[LDA] B1 InSb, +1.5% biaxial strain in the (001) plane: volume = 27 Å³/atom [lab value: unstrained InSb (F-43m): volume 33.85 Å³/atom (diffraction)]